Simulation summary

| formula | space group | case | method | remark | result | lab value |
|---|---|---|---|---|---|---|
| ordered Mg₀.₅Zn₀.₅O | Cm, monoclinic | +4.5% uniaxial strain along [001] | PW91 | - | theoretical minimum direct band gap 1.863 eV | Mg0.5Zn0.5O (alloy, P63mc): band gap 4.5 eV (film) |
| ordered WGe₀.₅Si₁.₅ | Cmmm, orthorhombic | -3% uniaxial strain along [100] | DFT (PBEsol) | - | lowest Γ-point phonon frequency excluding acoustic modes (imaginary reported as negative) 117.2 cm^-1 | - |
| zinc-blende CuBr | - | +3% biaxial strain in the (001) plane, other dimensions held | GFN1-xTB (tight binding) | without LO-TO splitting | highest Γ-point phonon frequency 150 cm^-1 | unstrained CuBr (F-43m): highest zone-centre phonon 135 cm⁻¹ (77 K, inelastic neutron scattering) |
| ordered PbGe₀.₅Sn₀.₅ | R3m, rhombohedral | - | r2SCAN meta-GGA | - | V/N 35.0 Å^3/atom | - |
| W3Mn3B4 | Amm2 | +2% uniaxial strain along [001] | DFT (PBEsol) | - | theoretical band-gap energy 0.00 eV | - |
| ordered BaSe₀.₇₅S₀.₂₅ | Pm3̄m, cubic | - | DFT (PBE) | - | lattice parameter a 6.603 Å; density ρ 4.719 g/cm^3; ⟨dNN⟩ 3.302 Å | - |
| W₂Zr₂C₃ | R3m, rhombohedral | - | DFT-LDA | doubtful: it includes the strain energy of another functional's geometry | formation energy from the elements -0.49 eV/atom | - |
| ordered Cd₀.₂₅Hg₀.₂₅Zn₀.₅Se | P3m1, trigonal | - | r2SCAN meta-GGA | - | harmonic mean of the directional hole effective masses 0.227 m_e | - |